With PBEsol, we obtain for FePt2Ni [P4/mmm] an a of 3.810 Å, a lattice constant c of 3.630 Å, a D_calc of 15.90 g/cm^3 and a nearest-neighbor distance averaged over all atoms of 2.631 Å. Experimentally, it has a = 3.871, c = 3.635 Å (ferronickelplatinum) and a density of 15.39 g/cm³ (ferronickelplatinum, calculated from X-ray cell). Calculations on Ir3Ni3GeSi2 [P-6, no. 174] (-1.5% biaxial strain in the (0001) plane) with PBE yield an a of 5.918 Å, a lattice constant c of 3.757 Å, a D_calc of 12.84 g/cm^3, a nearest-neighbor distance averaged over all atoms of 2.325 Å, a shortest bond length from Ir to its first coordination sphere of 2.407 Å and a distance from Ir to its farthest first-shell neighbor of 2.969 Å. Calculations on WVO4 [Cmmm] (-1% uniaxial strain along [100]) with PBEsol yield an a of 6.561 Å, a unit-cell parameter b of 6.784 Å, a lattice constant c of 2.791 Å, a D_calc of 7.989 g/cm^3, a nearest-neighbor distance averaged over all atoms of 1.935 Å and a shortest bond length from V to its first coordination sphere of 1.943 Å. Calculations on Si2GeSn [Pmm2] with LDA yield an a of 4.023 Å, a unit-cell parameter b of 4.049 Å, a lattice constant c of 5.737 Å, a D_calc of 4.398 g/cm^3, a nearest-neighbor distance averaged over all atoms of 2.431 Å and a shortest bond length from Si to its first coordination sphere of 2.382 Å. With PBEsol, we obtain for a two-dimensional crystal of MnFeSSe (+1.2% uniaxial strain in its plane, at right angles to a shortest lattice vector) (remark: doubtful) an a of 3.583 Å, a unit-cell parameter b of 3.744 Å, a nearest-neighbor distance averaged over all atoms of 2.239 Å, a geometric thickness (center to center of the outermost atoms) of 2.698 Å, a shortest bond length from S to its first coordination sphere of 2.197 Å and a distance from S to its farthest first-shell neighbor of 2.209 Å. With PBEsol, we obtain for Ga2NP [R3m, no. 160] an a of 3.510 Å, a lattice constant c of 17.48 Å, a D_calc of 4.926 g/cm^3, a nearest-neighbor distance averaged over all atoms of 2.064 Å, a shortest bond length from N to its first coordination sphere of 1.952 Å and a distance from N to its farthest first-shell neighbor of 2.100 Å. With PBEsol, we obtain for HfSiC2 [P6_3mc, no. 186] (-1.6% biaxial strain in the (0001) plane) an a of 3.288 Å, a lattice constant c of 10.88 Å, a D_calc of 7.513 g/cm^3, a nearest-neighbor distance averaged over all atoms of 1.939 Å, a shortest bond length from Hf to its first coordination sphere of 2.068 Å and a distance from Hf to its farthest first-shell neighbor of 2.230 Å. With PBEsol, we obtain for CuGaPCl [I2_12_12_1, no. 24] (+2% biaxial strain in the (100) plane) an a of 5.406 Å, a unit-cell parameter b of 5.737 Å, a lattice constant c of 10.57 Å, a D_calc of 4.047 g/cm^3, a nearest-neighbor distance averaged over all atoms of 2.302 Å and a shortest bond length from Cu to its first coordination sphere of 2.203 Å. Calculations on CrSBr [Pmmn, no. 59] (at 6 GPa) with rev-vdW-DF2 yield an a of 3.459 Å, a unit-cell parameter b of 4.659 Å, a lattice constant c of 7.112 Å, a D_calc of 4.752 g/cm^3, a nearest-neighbor distance averaged over all atoms of 2.388 Å and a shortest bond length from Cr to its first coordination sphere of 2.354 Å. In the lab, CrSBr (Pmmn) at ambient pressure shows a density of 4.099 g/cm³ (single crystal, 294 K, X-ray density, single-crystal X-ray diffraction). In the lab, CrSBr (orthorhombic FeOCl-type, Pmmn) shows a = 3.507, b = 4.748, c = 7.934 Å (160 K, Pmnm setting, neutron powder diffraction, on the paper's own axes). Calculations on delafossite CuAlO2 [R-3m, no. 166] with PBEsol yield an a of 2.857 Å, a lattice constant c of 17.01 Å, a D_calc of 5.075 g/cm^3 and a nearest-neighbor distance averaged over all atoms of 1.878 Å. In the lab, it shows a = 2.86 Å (delafossite) and a density of 5.104 g/cm³ (rhombohedral, X-ray). Calculations on Zr3Sn [Fm-3m] (+3% uniaxial strain along [111]) with PBEsol yield an a of 7.024 Å, a D_calc of 7.528 g/cm^3, a nearest-neighbor distance averaged over all atoms of 3.011 Å, a shortest bond length from Sn to its first coordination sphere of 3.025 Å, a distance from Sn to its farthest first-shell neighbor of 3.090 Å and a mean transverse strain ε_trans of -0.819 %. Calculations on Ge2Si2C [R3m, no. 160] (-3% biaxial strain in the (0001) plane) with PBEsol yield an a of 3.489 Å, a lattice constant c of 46.16 Å, a D_calc of 4.371 g/cm^3, a nearest-neighbor distance averaged over all atoms of 2.101 Å, a shortest bond length from Si to its first coordination sphere of 1.895 Å and a distance from Si to its farthest first-shell neighbor of 2.338 Å.